First-principles data

Experimentally, Co (Fm-3m) has a mean surface energy of 1.95 J/m² (solid at melting point). Within EAM (force field), β-Co(001) (film 15.6 angstroms in thickness) is found to have a surface energy σ of 2.47 J m-2.
As measured, Cs2NiO2 (I4/mmm) has a = 4.407, c = 13.561 Å (298 K, powder X-ray diffraction). Within PBEsol, Cs2NiO2 (I4/mmm) is found to have a cell parameter a of 4.353 angstrom, a c-axis length of 13.39 angstrom, a density of 4.665 g/cm³, an avg. NN distance r_NN of 2.219 angstrom and a minimum atomic pair distance r_min of 1.682 angstrom.
The (001) surface of anatase-type ZrO2 (I41/amd) (8.0 Å film) was studied in SCAN, where its ionisation energy equals 6.20 eV.
GaAlO3(11-20) (R3c) (film 9.9 angstroms in thickness) was studied in PBE, where its ionisation energy equals 7.06 eV.
Within PBEsol, a (100) thin film of ordered Hf0.5Ti0.5Si (slab thickness of about 7 Å, surface indexed in the ordered cell) is found to have an average DOS within approximately ±0.2 eV of the Fermi level of 0.607 states/eV per atom.
W substituting for Mo in MoAl2 (P4/mmm) (1 in 12) was studied in PBE, where its average DOS within approximately ±0.4 eV of the Fermi level equals 0.440 states/eV per atom.
Cl substituting for Se (next to 3 Ga) in In3GaTe2Se2 (P3m1) (1 in 8) was studied in LDA (remark: doubtful), where its total magnetic moment per cell equals 0.011 μ_B and its highest spin magnetic moment among all atomic sites equals 0.001 μ_B.
An isolated sheet of In5GaTe4Se2 was studied in PBEsol, where its E_vac − E_CBM equals 3.95 eV.
When InF3 (R-3c) is measured, the volume is 15.19 Å³/atom (diffraction). InF3 (R-3c) was studied in MACE-MPA-0 (machine-learned potential), where its mean atomic volume equals 16.3 A^3/atom.
When LiNbO3 (R3c) is measured, the electron affinity is 1.5 eV. Within PBE, the (11-20) surface of ferroelectric LiNbO3 (R3c) (5.2 Å film) is found to have an E_vac − E_CBM of 3.40 eV.
Ni2PClBr2 (Pmm2) was studied in PET-OMat-S (machine-learned potential) (remark: doubtful: it includes the strain energy of another functional's geometry), where its heat of formation equals -0.34 eV atom⁻¹.
Within PW91, RbAuS(100) (Cmcm) (film 16.5 angstroms in thickness) (remark: doubtful: it includes the strain energy of another functional's geometry) is found to have a surface energy σ of 0.15 J m-2.
Within PBE, ordered W0.5Mo0.5Si2(010) (Cmmm) (film 11.8 angstroms in thickness) is found to have a surface energy σ of 2.41 J m-2.
Ta2NbC3(010) (Immm) (film 9.0 angstroms in thickness) was studied in PBE, where its workfunction equals 3.52 eV.
VNbO4(100) (Imm2) (film 6.0 angstroms in thickness) was studied in MACE-MPA-0 (machine-learned potential), where its surface energy σ equals 0.46 J m-2.
A neutral S vacancy (site 2 of 3) in TaMoS3Se (P3m1) (24-atom cell, from the pure elements) was studied in PBE+D3(BJ), where its formation enthalpy equals 3.57 eV.
Within WC, Na2SeO4 (Fddd) (remark: doubtful) is found to have a direction-averaged hole mass m_h (harmonic mean) of 3.679 m_e.
TaNbMoWSe8 (Pmm2) was studied in GFN1-xTB (tight binding), where its average DOS within approximately ±0.4 eV of the Fermi level equals 0.471 states/eV per atom, its largest normal-mode wavenumber at the simulation cell's Brillouin-zone center equals 292.5 1/cm and its energy of mixing ΔE_mix (reference states: TaNbW2Se8 and TaNbMo2Se8, both in space group Pmm2) equals -0.802 meV atom⁻¹.
As substituting for Se (next to 3 Mo) in NbMoS2Se2 (P3m1) (1 in 8) was studied in GFN1-xTB (tight binding), where its average DOS within approximately ±0.4 eV of the Fermi level equals 0.692 states/eV per atom.
Within PET-OMAD-S (machine-learned potential), a neutral vacant indium site (next to 3 As and 1 P) in In2GaP2As (P3m1) (24-atom supercell, referenced to the pure elements) is found to have a formation enthalpy of 3.08 eV.
Within PBE+D4, ordered In0.5Ga0.5Bi(001) (P-4m2) (film 14.2 angstroms in thickness) (remark: doubtful: the k-mesh, or the interpolation on it, may be too coarse) is found to have an average DOS within approximately ±0.2 eV of the Fermi level of 0.316 states/eV per atom.
The (11-20) surface of TaN (P-6m2) (5.8 Å film) was studied in PBE, where its average DOS within approximately ±0.2 eV of the Fermi level equals 0.596 states/eV per atom.
Ti substituting for Nb in TaNbO5 (Pm) (1 in 4) was studied in PBE, where its cell parameter a equals 3.863 angstrom, its unit cell dimension b equals 3.877 angstrom, its c-axis length equals 6.826 angstrom, its mean dopant–neighbour distance over the 6 closest atoms equals 2.001 angstrom and its relative change in volume per atom equals -0.594 %.
Within HSE06, an isolated sheet of ordered In0.5Ga0.5S (remark: doubtful) is found to have an ionisation energy of 7.09 eV.
TaSSe (P63mc) was studied in SCAN, where its average DOS within approximately ±0.2 eV of the Fermi level equals 0.731 states/eV per atom.
Within GFN1-xTB (tight binding), ZrGeSi4N8 (Pm) is found to have a B_0 of 126 GPa.
Within MACE-MPA-0 (machine-learned potential), CsPbIBr2 (P4/mmm) (remark: doubtful: the cell and its end members may not have kept one structure) is found to have an energy of mixing ΔE_mix (reference states: CsPbBr3 and CsPbI3, both in space group Pm-3m) of 1.446 meV atom⁻¹.
Within PBE, a neutral vacant germanium site in A15 Nb3Ge (Pm-3n) (32-atom cell, Ge-rich growth conditions) is found to have a formation enthalpy of 4.36 eV.
Within r2SCAN+SOC, Na2Au(101) (I4/mcm) (film 10.9 angstroms in thickness) (remark: doubtful: it includes the strain energy of another functional's geometry) is found to have a surface energy σ of 0.42 J m-2.
Within PBEsol, NaBeAs(11-20) (P63/mmc) (film 7.6 angstroms in thickness) is found to have a surface energy σ of 0.93 J m-2.
The (010) surface of VPtNi (Imm2) (7.3 Å film) was studied in PBE, where its workfunction equals 4.55 eV.
In experiments on SrZrO3 (I4/mcm), a = 5.85, c = 8.295 Å (tetragonal, high-temperature form, above 900 C) and the density is 5.3 g/cm³ (tetragonal perovskite, 1173 K, theoretical density). Within PBEsol, tetragonal perovskite SrZrO3 is found to have a cell parameter a of 5.744 angstrom, a c-axis length of 8.332 angstrom, a density of 5.481 g/cm³, an avg. NN distance r_NN of 2.187 angstrom and a mean Zr–neighbor distance (6 nearest neighbors) of 2.087 angstrom.